Simulation summary

Experiment gives C5FeO5 (C2/c) a = 11.71, b = 6.8, c = 9.28 Å (X-ray diffraction, on the paper's own axes). With HSE06+D3, we obtain for C5FeO5 (C2/c) (+2.4% (100) biaxial strain) a lattice constant a of 11.61 Å, a cell length b of 6.906 Å, a unit cell dimension c of 9.529 Å, a crystallographic density D_x of 1.798 g/cm3, an average nearest-neighbor distance of 1.203 Å and a shortest C–neighbor distance in the first coordination shell of 1.141 Å. With DFT (r2SCAN), we obtain for AuSi4P2 (C2/m) a lattice constant a of 13.10 Å, a cell length b of 3.410 Å, a unit cell dimension c of 6.047 Å, a crystallographic density D_x of 4.934 g/cm3, an average nearest-neighbor distance of 2.326 Å and a conventional unit cell angle β of 112.3 °. In the lab, CsPrCdSe3 (Cmcm) shows a = 4.356, b = 15.747, c = 11.348 Å (153 K, diffraction, on the paper's own axes) and a density of 5.318 g/cm³ (orthorhombic, 153 K, calculated from X-ray cell). Calculations on CsPrCdSe3 (Cmcm) with DFT (PBEsol) yield a lattice constant a of 4.336 Å, a cell length b of 15.77 Å, a unit cell dimension c of 11.21 Å, a crystallographic density D_x of 5.400 g/cm3 and an average nearest-neighbor distance of 2.833 Å. In the lab, SiO2 (I-42d) shows a = 5.07, c = 7.17 Å (β-cristobalite). In the lab, SiO2 (α) shows a density of 2.6 g/cm³. With hybrid DFT (HSE06), we obtain for β-cristobalite SiO2 (I-42d) a lattice constant a of 5.017 Å, a unit cell dimension c of 7.327 Å, a crystallographic density D_x of 2.164 g/cm3 and an average nearest-neighbor distance of 1.610 Å. In the lab, C4H8Cl2N8Zn (P21/c) shows a = 4.931, b = 14.616, c = 15.503 Å (single crystal, 293 K, single-crystal X-ray diffraction, on the paper's own axes). With r²SCAN+D3(BJ), we obtain for C4H8Cl2N8Zn (P21/c) a lattice constant a of 4.881 Å, a cell length b of 14.24 Å, a unit cell dimension c of 15.19 Å, a crystallographic density D_x of 1.918 g/cm3, an average nearest-neighbor distance of 1.239 Å and a conventional unit cell angle β of 92.00 °. With DFT (r2SCAN), we obtain for FeCo2PdN (P4/mmm) a lattice constant a of 3.769 Å, a unit cell dimension c of 3.897 Å, a crystallographic density D_x of 8.825 g/cm3 and an average nearest-neighbor distance of 2.053 Å. Calculations on YScN2 (C2/m) (uniaxially strained by -1.5% along [010]) with DFT (r2SCAN) yield a lattice constant a of 5.789 Å, a cell length b of 9.868 Å, a unit cell dimension c of 5.772 Å, a crystallographic density D_x of 5.177 g/cm3, an average nearest-neighbor distance of 2.298 Å and a shortest Y–neighbor distance in the first coordination shell of 2.333 Å. With DFT (r2SCAN), we obtain for Zr2Mo2CrC5 (R3m) (uniaxially strained by +1% along [0001]) a lattice constant a of 3.159 Å, a unit cell dimension c of 38.48 Å, a crystallographic density D_x of 7.284 g/cm3, an average nearest-neighbor distance of 2.204 Å, a shortest C–neighbor distance in the first coordination shell of 2.149 Å and a d_max from C to its first coordination shell of 2.316 Å.